ordered Pd2Si0.5Ge0.5 [P-6m2] by GGA-PBEsol -> DOS near EF (about ±0.2 eV) 0.482 states/eV per atom
tin [Imma] by LDA -> DOS near EF (about ±0.4 eV) 0.486 states/eV per atom
LuTbMn4 [F-43m] by SevenNet-0 (machine-learned potential) -> lowest zone-center optical phonon frequency (negative if imaginary) 51.47 cm-1
Nb3SnSe2S6, two-dimensional (2D) nanosheet, in-plane strain: +3%, biaxial by GFN1-xTB (tight binding) -> DOS near EF (about ±0.2 eV) 0.793 states/eV per atom, strain-induced change in total energy 10.78 meV atom⁻¹, average in-plane stress (tensile positive) 1.636 N/m
antifluorite lithium oxide, biaxially strained by -1% in the (111) plane by PET-MAD-S 1.6 (machine-learned potential) -> lowest zone-center optical phonon frequency (negative if imaginary) 458.5 cm-1
YCBr, two-dimensional (2D) nanosheet by GGA-PBEsol -> DOS near EF (about ±0.2 eV) 0.281 states/eV per atom
Zn2GaAl3O8 [R-3m] by GGA-PBEsol -> unit-cell parameter a 5.750 Å, cell length c 14.24 Å, density ρ 5.000 g/cc, average nearest-neighbor distance 1.930 Å
VWC2 [Pmm2] by LAK -> DOS near EF (about ±0.2 eV) 0.750 states/eV per atom, average Fermi velocity 2.842 10⁵ m/s
AuCu3OS [R3m] by GGA-PBE (remark: doubtful) -> average electronic part of the relative permittivity 8.623, directionally averaged long-wavelength refractive index 2.937
HfTi3NbN5 [R3m], biaxially strained by -0.5% in the (0001) plane by GGA-PBE -> DOS near EF (about ±0.2 eV) 0.402 states/eV per atom, strain-induced change in total energy 0.847 meV atom⁻¹, average of the two in-plane principal stresses (tension taken as positive) -2.390 GPa
Zr3Ta5C8 [R-3m], ε = +1.6% along [0001], all other strain components zero by GGA-PBEsol -> DOS near EF (about ±0.4 eV) 0.287 states/eV per atom, strain-induced change in total energy 4.763 meV atom⁻¹, applied uniaxial stress (σ > 0 for tension) 8.382 GPa
Li2Cr2Al2O7 [P-31c] by PBE+U -> formation energy -2.31 eV/atom
PbSnO2 [P4mm] by rev-vdW-DF2 -> elastic stiffness coefficient c33 28.96 GPa, elastic stiffness coefficient c44 23.11 GPa, Poisson's ratio (Hill) 0.269
SnAs2O7 [P21/c] by mBJ -> calculated band gap 4.07 eV
LaNi2Si2 [I4/mmm] by PET-MAD-S 1.6 (machine-learned potential) -> volume per atom 16.2 Å3/atom
2H-silicon carbide, under biaxial strain of +1.5% in the (10-10) plane, other dimensions fixed by GGA-PBEsol -> lowest zone-center optical phonon frequency (negative if imaginary) 253.2 cm-1, average electronic part of the relative permittivity 7.252, directionally averaged long-wavelength refractive index 2.693; vs lab value: unstrained SiC (2H, P63mc): electronic permittivity 6.51 (in the basal plane), refractive index 2.6686 (at 500 nm)
Na4GeO3 [Cc] by LDA -> me* 1.71 mₑ
Au2CuInSn4 [P2/m], +2.25% [100] uniaxial strain by GGA-PBEsol -> DOS near EF (about ±0.2 eV) 0.422 states/eV per atom, strain-induced change in total energy 2.217 meV atom⁻¹, applied uniaxial stress (σ > 0 for tension) 1.356 GPa
BaPbF4 [R-3m] by GGA-PBE (remark: without LO-TO splitting) -> maximum zone-center phonon frequency (no LO-TO splitting) 282 cm-1
LaCrGe3 [P6_3/mmc], biaxially strained by -3% in the (0001) plane by LDA -> calculated band gap 0.00 eV; vs lab value: unstrained LaCrGe3 (hexagonal, P63/mmc): band gap 0 eV (metallic, no gap)
AgCuSc2S4 [I-4] by GGA-PBEsol -> density ρ 3.739 g/cc, average nearest-neighbor distance 2.352 Å, unit-cell parameter a 5.475 Å, cell length c 11.54 Å, mean Sc-site bond distance (CN = 4) 2.438 Å
ditantalum silicide [I4/mcm], biaxially strained by -1% in the (100) plane by LDA -> DOS at the Fermi level 0.528 states/eV per atom, strain-induced change in total energy 3.370 meV atom⁻¹, average of the two in-plane principal stresses (tension taken as positive) -3.676 GPa
Ba2ZrTiO6 [Fm-3m] by GGA-PBEsol -> formation energy -3.34 eV/atom
MgCd2SnO4 [Amm2], +2% uniaxial strain along [010], other dimensions held by r2SCAN+D3(BJ) -> average nearest-neighbor distance 2.055 Å, smallest first-neighbour distance of magnesium 1.955 Å, maximum distance from Mg to its first-shell neighbors 2.046 Å
YInN2 [P-3m1], external pressure of 4 GPa by GGA-PBEsol -> me* 0.31 mₑ
TiSO5 [Pnma], biaxially strained by -1.6% in the (001) plane by r²SCAN (remark: doubtful) -> directionally averaged hole effective mass (harmonic mean) 1.425 mₑ
ordered Ga1.5Al0.5O3 [Cm], +2% [010] uniaxial strain by GGA-PBEsol -> me* 0.27 mₑ
TiSiC2 [P6_3mc] by GGA-PBEsol -> lowest zone-center optical phonon frequency (negative if imaginary) 103.0 cm-1
Sn2Ge3Se5 [C2/m] by vdW-DF -> volume per atom 27.2 Å3/atom
Na4ZrCO6 [C2], biaxially strained by +1.5% in the (010) plane by GGA-PBE -> maximum distance from Na to its first-shell neighbors 2.510 Å, ε⊥ (normal to the (010) plane) -1.830 %
ordered Cd0.75Hg0.25S0.25Te0.75 [Ima2] by Stillinger-Weber (force field) -> isotropic shear modulus μ (Hill approximation) 21.26 GPa, E_VRH 55.37 GPa, maximum zone-centre vibrational frequency of the computational cell 331.4 cm-1, E − E(R3m ordering) 0.192 meV atom⁻¹, Poisson's ratio (Hill) 0.302, aggregate compressional wave velocity VP 3.455 km/s
Ca2LaCP [P4mm], external pressure of 2 GPa by r²SCAN -> calculated band gap 0.00 eV